DFT results

r2SCAN predicts that the (010) surface of MgSnZn2O4 [Cm] (6.7 Å film) has a computed direct band gap of 2.638 eV. As measured, bulk Ba2V2O7 (P-1) has a band gap of 3.09 eV (powder, UV-visible absorption edge). GW (G0W0 from r2SCAN) predicts that a (110)-oriented surface of Ba2V2O7 [C2/m] (6.2 Å slab) (remark: doubtful) has a computed direct band gap of 6.621 eV. HSE06 predicts that Ba3Lu2O6 [I4/mmm] has a computed direct band gap of 3.892 eV. r2SCAN+D3(BJ)-ATM predicts that a (11-20)-oriented surface of Sc6TeO12 [R-3] (9.2 Å slab) has a computed direct band gap of 3.803 eV. Experiment gives bulk CaMoO4 (I41/a) a band gap of 3.87 eV (powder, optical band gap). HSE06 gives a (110)-oriented surface of CaMoO4 [I41/amd] (10.4 Å slab) a computed direct band gap of 5.292 eV. HSE03 gives a (001)-oriented surface of MgRuO4 [P2/c] (7.6 Å slab) (remark: doubtful) a computed direct band gap of 0.714 eV. r2SCAN+D3(BJ)-ATM predicts that the (100) surface of Be3ZnO4 [I-42m] (10.0 Å film) has a computed direct band gap of 0.919 eV. HSE06 gives a sheet of BeTlSbCl6 [P3] (2 layers) a computed direct band gap of 3.684 eV. PBEsol predicts that a (010)-oriented surface of CuBSSe [Cc] (7.2 Å slab) has a computed direct band gap of 1.153 eV. As measured, SiO2 (P42/mnm) has an optical gap of 8.75 eV (single crystal, 290 K, optical absorption threshold). r2SCAN gives SiO2 [P21/c] a computed direct band gap of 6.327 eV. HSE06 predicts that the (110) surface of Ga2SnTe [I-42d] (8.7 Å film) has a computed direct band gap of 1.263 eV. HISS predicts that K2Li2ThS4 [C2/m] has a computed direct band gap of 3.875 eV and a hole effective mass (harmonic mean over directions) of 3.620 m0.